formula	symmetry	system	method	remark	result	measured
Y2CBr2	R-3m	free-standing 2D crystal, 1-layer	HSEsol+SOC	-	electron affinity (EA) 4.65 eV	-
Hf2Mn3Ga	P6_3/mmc	Al incorporated on the Ga sublattice (Al_Ga), on 1 of 6 sublattice sites	mBEEF	doubtful: it includes the strain energy of another functional's geometry	substitutional energy 0.19 eV	-
Co3Zn2Ge2	R-3m	(0001) slab, 19.3 Å thin film	rVV10	-	workfunction 4.44 eV	-
Cs6Li9SBr14	Cm	-	r2SCAN	-	maximum spin magnetic moment on a single atom 0.573 Bohr magnetons	-
CoPt3Cu3	R3m	(11-20) surface, 4.0 Å film	PBEsol	-	surface energy per unit area 2.19 J/m^2	-
Zr4GeSi	P4/mcc	(101) surface, 8.3 Å film	HSE06	-	workfunction 3.33 eV	-
Y2Rh2Zn	Immm	(010) surface, 8.7 Å film	r2SCAN	-	surface energy per unit area 1.52 J/m^2	-
Ta3Nb4	I4/mmm	-	r2SCAN	-	density of states within about 0.2 eV of the Fermi energy 1.373 states/eV per atom	-
MgYPd	P-62m	(10-10) slab, 12.8 Å thin film	GAM	doubtful: it includes the strain energy of another functional's geometry	surface energy per unit area 1.37 J/m^2	-
TaVGe	Pnma	(010) slab, 5.1 Å thin film	PBEsol+DMFT	-	largest screened d-shell local moment in the paramagnetic phase 1.555 Bohr magnetons; largest instantaneous d-shell magnetic moment 2.452 Bohr magnetons; mass enhancement factor 1.982	-
LaPd2O4	I4_1/a	-	r2SCAN	-	lattice parameter a 5.932 Å; cell length c 10.31 Å	-
Sr2Ag2In	C2/c	(010) slab, 12.2 Å thin film	MS-B86bl	-	workfunction 2.75 eV	-
RuNi3Si8	Fmmm	-	r2SCAN	-	lattice parameter a 7.670 Å; length of lattice vector b 7.697 Å; cell length c 10.89 Å	-
Ti4VPd3	P4/mmm	(110) slab, 6.1 Å thin film	HSE12	-	calculated bandgap energy 0.00 eV	-
ordered Hg0.4Zn0.6Se0.8Te0.2	Cm	Cd incorporated on the Hg sublattice (Cd_Hg) (site 2 of 2), on 1 of 6 sublattice sites	LDA	-	calculated energy gap between occupied and unoccupied states 0.000 eV	-
Mo4Se3Te5	Cm	-	rev-vdW-DF2	-	orientationally averaged effective hole mass (harmonic average) 1.763 m₀	-
cubic cadmium monosulfide	F-43m	-	r2SCAN	-	V/N 25.4 Å^3/atom	volume = 24.81 Å³/atom (diffraction)
Cs2NaTiF6	Fm-3m	neutral F vacancy (V_F), 30-atom cell, chemical potentials of the pure elements	r2SCAN	doubtful: it includes the strain energy of another functional's geometry	energy of formation 6.01 eV	-
TiAu2Cu	P4/mmm	-	LDA+SOC	-	density of states within about 0.2 eV of the Fermi energy 0.813 states/eV per atom; maximum spin magnetic moment on a single atom 0.083 Bohr magnetons; largest magnitude of the atomic orbital moment μ_L 0.003 Bohr magnetons	-
C14 Laves phase KAg2	-	(10-10) slab, 5.0 Å thin film	PBEsol	doubtful	density of states within about 0.2 eV of the Fermi energy 0.316 states/eV per atom	-
CuBS2	I-42d	Pb incorporated on the Cu sublattice (Pb_Cu), dopant: Pb, 25%	r2SCAN	-	lattice parameter a 5.334 Å; cell length c 8.704 Å; mean dopant–neighbour distance over the 4 closest atoms 2.694 Å; atomic volume change ΔΩ/Ω_0 10.10 %	-
Co3Al4	R-3m	-	PET-OMat-S (machine-learned potential)	-	frequency of the lowest Γ-point optical mode (negative values denote imaginary frequencies) 147.1 1/cm	-
Cr5Al	P4/mmm	(110) surface, 6.1 Å film	r2SCAN	doubtful	surface energy per unit area 2.35 J/m^2	-
PbBAsO5	P3_1	neutral B self-interstitial (B_i), periodic cell with 24 atoms	r2SCAN	-	maximum atomic displacement in the host lattice 1.615 Å	-